Calculated properties

With mBEEF, we obtain for Ba5BiPO2 (Cm) a calculated energy gap of 1.53 eV.
Calculations on CoMn₄Ta₅ (P4/mmm) with r2SCAN yield a net magnetization of 0.17 μB/atom.
Calculations on Ag₂CuFrTe₂ (C2/m) with HSE06 yield a bulk modulus of 9 GPa.
Calculations on AgCrTe₂ (R3̄m) with PBEsol yield a formation energy per atom of 0.01 eV per atom.
Calculations on FeLu₄Zn₃ (P4/mmm) with HSEsol yield a calculated energy gap of 0.00 eV.
Calculations on TiNi2Ga (P4/mmm) (+0.8% biaxial strain in the (001) plane) with PBEsol yield a DOS within ~0.2 eV of E_F of 0.811 states/eV per atom, a Fermi velocity averaged over the Fermi surface of 2.508 10⁵ m/s, an elastic strain energy of 0.870 meV atom⁻¹ and a mean biaxial stress (tension positive) of 1.787 GPa.
With r2SCANh, we obtain for K₂LaSSbTe₃ (Pm) a calculated min. direct gap of 2.304 eV.
With r2SCAN, we obtain for PbCdSe2 (C2/m) a volume of 26.2 Å³/atom.
With r2SCAN, we obtain for Pb₂S₂SeZn (Cmc2₁) (-0.5% (001) biaxial strain) a distance from Pb to its farthest first-shell neighbor of 3.543 Å and an out-of-plane strain ε_⊥ for the (001) orientation of 0.333 %.
Measurements on unstrained AuIn2 (Fm-3m) find a volume of 22.91 Å³/atom (diffraction). With PET-MAD-S 1.6 (machine-learned potential), we obtain for AuIn2 (Fm-3m) (+3% biaxial strain in the (110) plane) a volume of 24.2 Å³/atom.
Calculations on AlAs₃BGa (Cm) with PET-OMAD-S (machine-learned potential) yield a formation energy per atom of -0.14 eV per atom.
With OFR2, we obtain for AsNpSe (P4/nmm) a DOS within ~0.2 eV of E_F of 0.946 states/eV per atom, a spin polarization near E_F of 83.16 % and a maximum local spin moment of 3.614 Bohr magnetons.
Calculations on C₂₈H₂₀N₂O₄ (C2/c) with rVV10 yield a calculated energy gap of 1.06 eV.
Calculations on CeRhIn (P-62m) (+1.5% biaxial strain in the (0001) plane) with PET-OMat-S (machine-learned potential) yield an elastic strain energy of 3.292 meV atom⁻¹ and a mean biaxial stress (tension positive) of 1.534 GPa.
With r2SCAN, we obtain for FMg₆NSiSn (F4̄3m) (-1.6% [111] uniaxial strain) a lattice constant a of 8.664 Å, a ρ of 3.327 g/cm³, a mean distance to the closest neighbouring atom of 2.290 Å, a minimum first-shell coordination distance d_min of Mg of 2.083 Å, a distance from Mg to its farthest first-shell neighbor of 2.255 Å and an average transverse strain of 0.377 %.
Calculations on CrCuS₂ (P6₃/mmc) with PBEsol yield an electron effective mass m* of 0.73 mₑ.
Calculations on BrMnO (Pmmn) with r2SCAN (remark: doubtful: it includes the strain energy of another functional's geometry) yield a formation energy per atom of -1.62 eV per atom.
Calculations on inverse Heusler Ti2FeGa (F-43m) with PBEsol yield a DOS within ~0.2 eV of E_F of 1.635 states/eV per atom, a Fermi velocity averaged over the Fermi surface of 1.538 10⁵ m/s, a VRH shear modulus G of 26.10 GPa, a Hill Young's modulus E_H of 74.31 GPa, a C11 of 172.8 GPa and a C12 of 156.1 GPa.
With MEAM (force field), we obtain for Co₃V (Pm3̄m) (+1.6% (001) biaxial strain) an elastic strain energy of 4.162 meV atom⁻¹ and a mean biaxial stress (tension positive) of 3.660 GPa.
With LDA, we obtain for C₅H₁₃Cl₃N₂Cd (P2₁) (lattice parameters set to C₅H₁₃Cl₃N₂Zn values) a calculated min. direct gap of 4.259 eV.
Calculations on Ga4Te2SeS (R3m) with rev-vdW-DF2 yield a volume of 27.4 Å³/atom.
With PBEsol, we obtain for BiTi (P2₁3) (lattice parameters set to ZrBi values) a Poisson's ratio (Voigt–Reuss–Hill average) of 0.298, a v_L (polycrystal) of 3.079 km/s, an isotropic aggregate V_S of 1.653 km/s and a Debye characteristic temperature from elastic data of 191.1 K.
With HSE06, we obtain for CdLa₂O₂PdSb₂ (P4̄m2) (remark: doubtful: it includes the strain energy of another functional's geometry) a formation energy per atom of -1.92 eV per atom.
With r2SCAN, we obtain for O₇Y₅ (C2/m) a volume of 13.7 Å³/atom.
With HSE06, we obtain for N₂TeU₂ (I4/mmm) (shear strain of +3.6% between the [100] and [001] directions) (remark: doubtful) a calculated energy gap of 0.38 eV.
With SevenNet-0+D3(BJ) (machine-learned potential), we obtain for C₁₀H₈BrNO₂S (P1̄) (remark: doubtful: it relaxed to a cell whose proportions differ from the given one's by over 8%) a volume of 11.7 Å³/atom.
Calculations on C₁₂H₁₀Cl₂ZnN₂O₄ (P1̄) (+1.5% [100] uniaxial strain) with DD-PBE0 yield a calculated min. direct gap of 5.580 eV.
Calculations on C₆N₆O₃ (P2₁) with r2SCAN+D3(BJ) yield a minimum first-shell coordination distance d_min of O of 1.191 Å and a distance from O to its farthest first-shell neighbor of 1.383 Å.
With HISS+SOC, we obtain for L12 TiIr3 (Pm-3m) (at 2 GPa) a calculated energy gap of 0.00 eV.
With PET-OMat-S (machine-learned potential), we obtain for Mg4RhPdGe2 (P-6m2) (remark: without LO-TO splitting) a maximum zone-center phonon frequency (no LO-TO splitting) of 303 cm-1.
With r2SCAN, we obtain for Fe₇Pd (Pmmm) a calculated energy gap of 0.00 eV.
Calculations on Au₆SnTi (C2/m) with MS-PBEl yield a DOS within ~0.2 eV of E_F of 0.467 states/eV per atom.